Calculated properties

SCAN+rVV10 gives As2CaCu6 (No. 123) (shear strain of +2.25% between the [110] and [001] directions) a density of states within about 0.2 eV of the Fermi level of 0.305 states/eV per atom.
r2SCAN0 gives AgInO8S2 (No. 12) a calculated band gap of 5.33 eV.
HSE06+D3(BJ) gives C26H17F2NO4 (No. 2) (under an applied pressure of 6 GPa) (remark: doubtful: the cell isn't fully relaxed) a volume of 7.8 Å³/atom. Experiment gives C26H17F2NO4 (P-1) at ambient pressure a volume of 10.11 Å³/atom (173 K, diffraction).
PET-OMat-S (machine-learned potential) gives CuMg3N (No. 221) a volume of 15.2 Å³/atom.
BEEF-vdW gives NSe2 (No. 204) a volume of 27.7 Å³/atom.
DFT (PBEsol) predicts that Al3Mn2Os (No. 123) has a density of 8.159 g/cm³, a mean distance to the nearest neighbour of 2.546 Å, a lattice constant a of 3.004 Å, a lattice constant c of 8.596 Å and a mean distance from the Os site to its 8 nearest neighbours of 2.563 Å.
HSE06 hybrid DFT gives Hg2Mg3SSe4 (R3m) (+2.4% uniaxial strain along [0001]) a calculated band gap of 1.01 eV.
DFT-LDA gives AgAuN2O6 (No. 3) (under an applied pressure of 8 GPa) a mean electron effective mass of 1.81 m_e.
r2SCAN meta-GGA gives NaAgMnTe2 (Cm) (at 1 GPa) a hole mass (harmonic mean over directions) of 0.365 m_e and a largest spin moment on one atom of 4.336 μB.
HSE06 hybrid DFT predicts that C15 Ni2Y has a lowest optical phonon at the zone centre (negative if imaginary) of 117.9 cm⁻¹.
r2SCAN meta-GGA gives CdO3Sr2 (No. 12) a calculated band gap of 2.66 eV.
DFT (PBEsol) predicts that A-type La2O3 (+1% uniaxial strain parallel to [11-20]) has a lattice constant a of 3.897 Å, a lattice constant c of 6.021 Å, a density of 6.777 g/cm³, a mean distance to the nearest neighbour of 2.413 Å, a shortest distance from La to its first shell of neighbours of 2.351 Å and a longest distance from La to its first shell of neighbours of 2.718 Å. In experiments on unstrained La2O3 (P-3m1), a = 3.93, c = 6.12 Å (powder X-ray diffraction) and the density is 6.51 g/cm³ (theoretical full density).
r2SCAN meta-GGA predicts that BaHLuTe2 (No. 123) (lattice parameters set to BaLuTe2F values) has a bulk modulus of 40 GPa.
DFT (PBEsol) predicts that Ca4NiPd3Zn2 (No. 5) has a bulk modulus of 70 GPa.
DFT (PBEsol) predicts that In2O7Si2 (No. 11) (-0.75% uniaxial strain parallel to [100]) has a volume of 11.8 Å³/atom. In experiments on unstrained In2O7Si2 (C2/m), the volume is 11.89 Å³/atom (300 K, diffraction).
DFT (PBEsol) gives Co8TiMn3Ga4 (Pm-3m) a bulk modulus of 214 GPa.
PET-OMat-S (machine-learned potential) predicts that MgHgZn2TeSe3 (Cm) (+3% biaxial strain in the (001) plane) has an energy relative to the unstrained cell of 7.690 meV/atom and a mean in-plane stress, positive in tension of 1.442 GPa.
HSE06 hybrid DFT predicts that As2SeO6 (Ccce) has a calculated band gap of 2.60 eV.
GW (G0W0 from HSE06) predicts that ordered PbSr0.5Ca0.5Se2 (No. 10) has a calculated smallest direct gap of 2.339 eV.
DFT (PBEsol) gives Fe2V3 (No. 123) a volume of 11.6 Å³/atom.
DFT (PBEsol) predicts that O6PdSr2Zr (No. 123) (P4/mmm site ordering, fraction of unlike pairs = 33%) has a calculated band gap of 0.00 eV.
MACE-MPA-0 (machine-learned potential) gives SnPtS4 (P-4m2) (+1% uniaxial strain along [001]) a volume of 22.5 Å³/atom.
DFT (PBEsol) gives L12 Ni3Pt (+2% biaxial strain parallel to (111), zero out-of-plane strain) an orbital moment of the most magnetic element of 0.027 μB, an energy relative to the unstrained cell of 15.04 meV/atom and a mean in-plane stress, positive in tension of 10.02 GPa.
HSE06 hybrid DFT predicts that Be2BO3H (R-3c) (+3% biaxial strain in the (0001) plane) has a calculated smallest direct gap of 7.578 eV, a hole mass (harmonic mean over directions) of 1.479 m_e and a mean in-plane stress, positive in tension of 11.76 GPa.